Calculated properties

r2SCAN meta-GGA predicts that bcc Sn has a mean atomic volume of 27 A^3/atom. As measured, Sn (I41/amd) has a volume of 27.05 Å³/atom (diffraction).
CHGNet 0.3.0 (machine-learned potential) predicts that Ti₂IrNiSi₂ (Pmn2₁) (-1.5% (100) biaxial strain) has a mean atomic volume of 14 A^3/atom.
DFT-LDA predicts that ScGe2SbTe5 (P3m1) (-0.8% uniaxial strain along [1-100]) has a mean atomic volume of 28 A^3/atom.
GW (G₀W₀@LDA) predicts that 2H-SnS₂ (P3̄m1) (ε_biax = +1.6% in the (0001) plane, all other strains zero) has a theoretical band gap E_g of 1.9 eV. In experiments on unstrained SnS2 (P-3m1), the band gap is 2.28 eV (single crystal, XPS and inverse photoemission).
CHGNet 0.3.0 (machine-learned potential) predicts that Cs₂NaAlF₆ (Fm3̄m) (lattice fixed to that of Cs₂NaFeF₆) has an incompressibility of 28 GPa.
DFT-LDA predicts that a 2D sheet of GaS has a ΔE_f of -0.7 eV/atom.
DFT (PBEsol) predicts that In₄Ga₂PSb₅ (P3m1) has a mass density of 5.534 g cm⁻³, an average nearest-neighbor distance ⟨d_NN⟩ of 2.663 Å, an a-axis lattice constant of 4.424 Å, a c-axis lattice parameter of 21.93 Å and an avg. NN distance at the P site (4 neighbors) of 2.588 Å.
r2SCAN meta-GGA gives Al₅P₂As₃ (R3m) (-1% (0001) biaxial strain) a mean atomic volume of 22 A^3/atom.